PET-OMAD-S (machine-learned potential) predicts that hexagonal close-packed Rh has a mean atomic volume of 13 Å³ per atom. As measured, Rh (Fm-3m) has a volume of 13.75 Å³/atom (diffraction). r²SCAN predicts that MoSTe (space group R3m) has a formation energy of -0.6 eV atom⁻¹. PBE predicts that a sheet of ordered GeTe₀.₅Se₀.₅ (uniaxial strain of +2% parallel to the shortest primitive vector, no Poisson relaxation) (remark: doubtful: the k-points may have missed a band edge, or a crossing of bands) has a CBM depth below vacuum of 3.6 eV. PBE predicts that LiHTaNbO₆ (space group R3, No. 146) has a harmonic mean of the directional hole effective masses of 1.778 m₀. LDA predicts that SnGeSeTe (space group Pmc2₁, No. 26) has a lowest zone-centre optic mode frequency (negative when imaginary) of 14.59 cm^-1. WC gives TaVSe5 (space group Pm) (remark: doubtful: it includes the strain energy of another functional's geometry) a formation energy of -0.4 eV atom⁻¹. PET-MAD-S 1.6 (machine-learned potential) predicts that WMoGeSi3 (space group Pm) has a mean atomic volume of 14 Å³ per atom. PBEsol gives ScBiIn₂O₆ (space group P3̄m1, No. 164) a harmonic mean of the directional hole effective masses of 1.583 m₀.